DFT results

At the DFT-PBE level, NiAs-type MnSe (uniaxial ε_[11̄00] = +1%, ε⊥ = 0) shows a maximum spin magnetic moment on a single atom of 4.068 Bohr magnetons, a strain energy Es of 0.488 meV atom⁻¹ and a uniaxial stress (tension positive) of 0.947 GPa.
According to WC, O'3-NiNaO₂ [C2/m] has a maximum spin magnetic moment on a single atom of 0.728 Bohr magnetons. In experiments on it, the ordered moment is 1 μB (monoclinic Jahn-Teller distorted layered structure, powder, for Ni, neutron diffraction).